Computed values

covellite copper(II) sulphide by r2SCAN+D3 => lattice parameter along the a axis 3.749 Å, cell length c 16.217 Å; vs lab value: a = 3.79, c = 16.38 Å (covellite type (B18))
CaTe2O5 (P21/c) by r2SCAN+D3 => ion-clamped dielectric constant 3.64
chalcopyrite copper indium selenide (I4̄2d, No. 122) by MS2 => C33 78.6 GPa, C44 31.5 GPa, C66 31.1 GPa
kagome Fe3Sn2 (R-3m) by PBE => formation energy 0.01 eV/atom
CdSb (Pbca) by vdW-DF3-opt2 => isotropic shear modulus 18.0 GPa, polycrystalline elastic modulus E 47.4 GPa, orientation-averaged Poisson's ratio 0.317, C11 61.9 GPa, C12 33.3 GPa, C13 28.4 GPa
α-Bi₂O₅Se (Aem2, No. 39) by revPBE+D3 (remark: of the electrons alone, at long wavelengths) => refractive index (RI) 2.28, n_max − n_min 0.132
orthorhombic O₆RbTe₂Y (Pnma, No. 62) by PBE+D3 => atomic volume 18.0 Å³ per atom; vs lab value: volume 17.90 Å³/atom (298 K, diffraction)
monoclinic iodine(I) chloride (P2₁/c, No. 14) by revPBE (remark: it relaxed far from the starting structure) => atomic volume 72.6 Å³ per atom; vs lab value: volume 35.72 Å³/atom (diffraction)
monoclinic copper(II) oxysulfate (C2/m, No. 12) by r2SCAN0 => formation energy -1.26 eV/atom; vs lab value: formation enthalpy -223.8 kcal/mol (single crystal, 298 K)
CdI2-type zirconium(IV) selenide by PBE => atomic volume 28.7 Å³ per atom
hexagonal Ni₁₂P₇Yb₂ (P6̄, No. 174) by r²SCAN => sound velocity, longitudinal 5.71 km/s, shear sound velocity 2.89 km/s, T_D 419 K
AlCTa₂ MAX phase (P6₃/mmc, No. 194) by AM05 => B_0 207 GPa; vs lab value: bulk modulus 251 GPa (MAX phase)
tetragonal tetraberyllium boride (P4/nmm, No. 129) by LAK => C33 330 GPa, C44 187 GPa, C66 117 GPa
orthorhombic indium orthovanadate (Cmcm, No. 63) by LDA => C33 154 GPa, C44 46.8 GPa, C66 34.7 GPa
CdI2-type cobaltous bromide by HSEsol => calculated band-gap energy 3.35 eV; vs lab value: CoBr2 (P-3m1): band gap 3.0 eV (film, 1 layer, scanning tunnelling spectroscopy)
orthorhombic barium zinc fluoride (Cmc2₁, No. 36) by rev-vdW-DF2 => B_0 58 GPa
Cs2Cd3Te4 (Ibam) by revPBE+D3 => lattice parameter along the a axis 6.712 Å, cell parameter along the b axis 13.008 Å, cell length c 15.523 Å; vs lab value: a = 6.667, b = 13.01, c = 15.39 Å (diffraction, on the paper's own axes)
orthorhombic Ga₂Ru (Fddd, No. 70) by HSE06+D3 => lattice parameter along the a axis 4.657 Å, cell parameter along the b axis 8.027 Å, cell length c 8.599 Å; vs lab value: a = 8.19, c = 8.712 Å (orthorhombic TiSi2 type, ceramic, powder XRD, on the paper's own axes)
monoclinic GeS₃Sn (P2₁/c, No. 14) by HSE06 => calculated min. direct gap 2.50 eV; vs lab value: band gap 2.23 eV
SmPd2Al3 (P6/mmm) by HSE06+D3 => lattice parameter along the a axis 5.331 Å, cell length c 4.142 Å; vs lab value: a = 5.413, c = 4.2 Å (diffraction)
linnaeite (cobalt(II,III) sulfide) by r2SCAN+rVV10 => formation energy -0.56 eV/atom; vs lab value: formation enthalpy -0.53 eV/atom (298 K, thermochemical tables)
orthorhombic chromium monoboride by r²SCAN => cohesive energy per atom 5.24 eV/atom
orthorhombic perovskite silver metaniobate (Pbcm, No. 57) by PBEsol => formation energy -1.88 eV/atom
BaV2O6·H2O (P212121) by LAK => atomic volume 13.7 Å³ per atom